DFT results

DFT-PBEsol predicts that HgCd2SeTe2 (I-4m2) (remark: doubtful) has an elastic stiffness constant C44 of 19.55 GPa, a Hill-averaged Poisson ratio of 0.367, a longitudinal acoustic velocity (polycrystalline average) of 3.092 km s⁻¹, a transverse sound velocity vt of the polycrystalline aggregate of 1.417 km s⁻¹ and an elastic Debye temperature θD of 149.3 K.
DFT-PBEsol predicts that Al2CuO4 (Fd-3m) (remark: not the ground state) has a crystal density of 4.563 g cm⁻³, a mean nearest-neighbour (NN) spacing of 1.918 Å, a unit-cell edge length a of 8.085 Å and a mean distance between the copper site and the 4 closest atoms of 1.949 Å. When Al2CuO4 (Fd-3m) is measured, the density is 4.6 g/cm³ (spinel, X-ray density) and a = 8.082 Å (powder X-ray diffraction).
DFT-PBEsol predicts that In5AlP4As2 (Cm) has a volume of 25 A^3/atom.
CHGNet 0.3.0 (machine-learned potential) predicts that Hf6O (P-31m) has a volume of 20 A^3/atom.
optB88-vdW predicts that Ta2NbMoC4 (Cm) has a computed VBM–CBM gap of 0.0 eV.
DFT-PBEsol predicts that α-quartz SiO2 (-0.75% biaxial strain in the (11-20) plane) has a volume of 13 A^3/atom. When unstrained SiO2 (P3221) is measured, the volume is 12.54 Å³/atom (diffraction).
DFT (LDA) predicts that WN (P63/mmc) has an elastic Debye temperature θD of 433.0 K.
HSE06@PBE predicts that a sheet of BiSb3Se2Te4 has a computed Eg (direct) of 1.343 eV.